Calculated properties

Formula & Space group & System & Theory & Remark & Result & experiment \\
\hline
CdGa2GeN4 & Pmn21 & - & r2SCANh & - & calculated Eg 2.54 eV & - \\
La2TeI2 & R-3m & - & r2SCAN+rVV10 & - & modulus of rigidity (G) 9 GPa; elastic modulus (E) 23 GPa & - \\
CdI2-type NiTe2 & - & - & DFT-r2SCAN & - & modulus of rigidity (G) 20 GPa; elastic modulus (E) 53 GPa & - \\
orthorhombic Ag2FeBr4 & Pmn21, no. 31 & - & r2SCAN+U+rVV10 & the magnetic order is undecided & maximum local magnetic moment 3.55 Bohr magnetons; magnetization 0.00 T; FM stabilisation energy against the most favourable competing order 0.0 meV per magnetic atom & - \\
α-B2O3 & - & - & r2SCAN+rVV10 & - & ρ_calc 2.60 g/cm^3; E_coh 6.81 eV atom⁻¹ & density = 2.56 g/cm³ (B2O3-I (hexagonal)), cohesive energy = 6.4718 eV per atom (hexagonal, 0 K) \\
orthorhombic BaNi3O6 & Cmcm, no. 63 & - & r2SCAN+U & - & atomic volume 13.0 Å³ per atom & - \\
orthorhombic Ag2SO4 & Fddd, no. 70 & - & DFT (LDA) & - & calculated Eg 1.05 eV & optical gap = 3.86 eV (at room temperature, by diffuse reflectance, on a polycrystalline sample) \\
monoclinic SrSe7O15 & Pm, no. 6 & compare: mixture & DFT-PBEsol & - & volume V from the PBE functional revised for solids (PBEsol) 16.05 Å³ per atom; PBEsol formation energy -0.976 eV atom⁻¹ & - \\
trigonal LiBF4 & P3121, no. 152 & - & DFT-r2SCAN & - & ρ_calc 2.13 g/cm^3; energy relative to competing phases 5 meV atom⁻¹; E_coh 5.05 eV atom⁻¹ & density = 1.967 g/cm³ \\
monoclinic MnCrF5 & C2/c, no. 15 & - & DFT-r2SCAN & - & maximum local magnetic moment 4.12 Bohr magnetons; magnetization 0.00 T; FM stabilisation energy against the most favourable competing order -2 meV per magnetic atom & - \\
tetragonal ordered Mg0.75Cd0.25Pt & P4/mmm, no. 123 & - & DFT-r2SCAN & - & atomic volume 15.9 Å³ per atom & - \\
monoclinic HgVF4 & C2/m, no. 12 & - & r2SCAN+U & the magnetic order is undecided & maximum local magnetic moment 1.48 Bohr magnetons; magnetization 0.11 T; FM stabilisation energy against the most favourable competing order 0.0 meV per magnetic atom & - \\
orthorhombic Sr3LaMnCrO8 & Amm2, no. 38 & - & r2SCAN+U & - & atomic volume 13.1 Å³ per atom & - \\
orthorhombic LuCoO3 & Pnma, no. 62 & - & r2SCAN+U+rVV10 & - & ΔHf -2.50 eV atom⁻¹ & - \\
Mn2Zn2N & P4/mmm & - & DFT-r2SCAN & - & ρ_calc 6.54 g/cm^3; E_coh 2.97 eV atom⁻¹; total density of states (TDOS) at EF 0.499 per eV per atom & - \\
NiSiAs & P21/c & - & DFT-r2SCAN & - & atomic volume 14.7 Å³ per atom & - \\